* TaInCl8 (space group P2, No. 3): PBE+D3(BJ) formation energy -1.33 eV/atom
* zinc-blende NbN: PBE average volume per atom 13.5 Å3/atom; vs observed: NbN (Fm-3m): volume = 10.50 Å³/atom (diffraction)
* Mg5Se4Te (space group I-4m2, No. 119): r2SCAN formation energy -1.38 eV/atom
* Al2GaPAs2 (space group I-4m2, No. 119): PBE+D3 formation energy -0.50 eV/atom
* CsCl-type SiRu (space group Pm-3m), on the lattice of AlRu: PET-OMat-S (machine-learned potential) isotropic shear modulus μ (Hill approximation) 84.68 GPa, VRH Young's modulus 220.2 GPa, elastic constant C11 391.3 GPa, elastic constant C12 79.88 GPa, elastic constant C44 54.93 GPa
* GeSb2S4 (space group R-3m, No. 166), -1% equibiaxial strain in (0001): rVV10 mean density of states in a window of roughly ±0.2 eV centred on EF 0.405 states/eV per atom, strain energy per atom 1.702 meV per atom, mean in-plane normal stress in the tension-positive convention -1.186 GPa
* GeSi3 (space group Cm, No. 8), -2% equibiaxial strain in (001): PBEsol average volume per atom 20.1 Å3/atom
* InNaS (space group P4/mmm): LDA formation energy -0.55 eV/atom